Computed values

gamma-Ge3N4 (space group No. 227); DFT-PBE; static dielectric constant: 16.3; vs experimental value: Ge3N4 (amorphous): static permittivity 8 (film, vapor deposited, average over growth temperatures)
olivine CoLiPO4, uniaxial strain ∥ [010]: +3%, transverse dimensions constant; DFT (LDA); largest spin moment on one atom: 2.565 μB; vs experimental value: unstrained CoLiPO4 (olivine, orthorhombic, Pnma): ordered moment 3.54 μB (single crystal, for Co, 2 K, single-crystal neutron diffraction)
La2CoIn5Ga5 (space group I-4m2), -1% biaxial strain in the (100) plane; PET-OMat-S (machine-learned potential); volume: 23.6 Å³ per atom
tetragonal TiCaO3; GLLB-SC; calculated smallest direct gap: 4.423 eV; vs experimental value: TiCaO3 (orthorhombic perovskite, Pnma): smallest direct gap 3.5 eV (Gamma-Gamma, approximate)
lithium beryllium phosphide (LiBeP) (space group No. 129), ε_biax = +1.5% in the (001) plane; DFT (r2SCAN); volume: 13.3 Å³ per atom; vs experimental value: unstrained LiBeP (P4/nmm): volume 13.15 Å³/atom (diffraction)
scandium tin germanide (Sc3SnGe) (space group No. 221); DFT-PBEsol; Poisson's ratio (Hill average): 0.251; longitudinal speed of sound in a polycrystal: 5.212 km/s; transverse speed of sound in a polycrystal: 3.005 km/s; elastic Debye temperature: 342.6 K
rhenium iron arsenide (Re3FeAs10) (space group No. 2); DFT-PBE; largest spin moment on one atom: 0.950 μB
Mo2MnFe (space group P4/mmm); DFT-PBEsol; volume: 13.0 Å³ per atom
Ge2Sn (space group No. 156), ε_biax = -1.5% in the (0001) plane; PET-MAD-S 1.6 (machine-learned potential); energy relative to the unstrained cell: 4.048 meV/atom; mean in-plane stress, positive in tension: -1.628 GPa
ordered Na0.5Li0.5CuS (space group No. 71); DFT-PBEsol; electron effective mass: 0.41 electron masses
PbGeC2 (space group No. 156); DFT-PBEsol; shear modulus (Hill average): 88.05 GPa; Young's modulus (Hill average): 215.6 GPa; elastic constant C11: 252.7 GPa; elastic constant C12: 72.50 GPa; elastic constant C13: 52.79 GPa; elastic constant C33: 313.1 GPa
cesium manganese sulfide (Cs2MnS2) (space group No. 72), +2% [001] uniaxial strain; DFT-PBE; magnetic moment: 1.00 μB per atom
CuGaSTe (space group I212121), -2.4% biaxial strain in the (010) plane; DFT-PBE (remark: doubtful: the gap is so narrow that the bands may be inverted); electron effective mass: 0.06 electron masses
calcium zinc antimonide (CaZn2Sb2) (space group No. 164), at 1.5 GPa; DFT (r2SCAN); lattice constant a: 4.407 Å; lattice constant c: 7.383 Å; density: 5.541 g/cm³; mean distance to the nearest neighbour: 2.773 Å; shortest distance from Sb to its first shell of neighbours: 2.672 Å; longest distance from Sb to its first shell of neighbours: 2.766 Å; vs experimental value: CaZn2Sb2 (trigonal CaAl2Si2 type, P-3m1) at ambient pressure: a = 4.434, c = 7.449 Å (173 K, single crystal x-ray diffraction)
calcium zinc nitride (Ca2ZnN2) (space group No. 139); DFT (r2SCAN); volume: 15.9 Å³ per atom; vs experimental value: volume 16.26 Å³/atom (diffraction)
hafnium vanadium nitride (HfVN2) (space group No. 166); PET-OMAD-S (machine-learned potential); elastic constant C44: 191.3 GPa; Poisson's ratio (Hill average): 0.272; longitudinal speed of sound in a polycrystal: 6.451 km/s; transverse speed of sound in a polycrystal: 3.612 km/s; elastic Debye temperature: 556.4 K
Bi3Se4Br (space group No. 12); DFT-PBEsol; lattice constant a: 20.44 Å; lattice constant b: 4.057 Å; lattice constant c: 11.96 Å; density: 7.571 g/cm³; mean distance to the nearest neighbour: 2.813 Å; β of the conventional cell: 115.2 °
Al3P2Sb (space group No. 156); DFT-PBEsol (remark: doubtful: the gap is so narrow that the bands may be crossed or inverted); calculated band gap: 0.14 eV
Au2HgSn (space group P-6m2), at 2 GPa; DFT-PBE; density of states within about 0.4 eV of the Fermi level: 0.346 states/eV per atom
CuScOTe (space group No. 25), ε_biax = +3% in the (001) plane; DFT-PBEsol; lattice constant a: 3.973 Å; lattice constant b: 4.192 Å; lattice constant c: 4.382 Å; density: 5.735 g/cm³; mean distance to the nearest neighbour: 2.224 Å; shortest distance from Te to its first shell of neighbours: 2.566 Å
Pd-Ni-Al compound PdNi3Al4 (space group No. 123); PET-OMat-S (machine-learned potential); volume: 12.7 Å³ per atom
ordered Ta0.6Nb0.4C (space group No. 166); DFT-PBE; density of states within about 0.2 eV of the Fermi level: 0.345 states/eV per atom
ordered W0.75Mo0.25Ge0.25Si1.75 (space group No. 6), ε_biax = -2% in the (010) plane; DFT (r2SCAN); lattice constant a: 4.448 Å; lattice constant b: 4.595 Å; lattice constant c: 7.732 Å; density: 9.634 g/cm³; mean distance to the nearest neighbour: 2.543 Å; shortest distance from Ge to its first shell of neighbours: 2.572 Å
HfSnO4 (space group P4/mmm); WC; formation energy: -2.45 eV per atom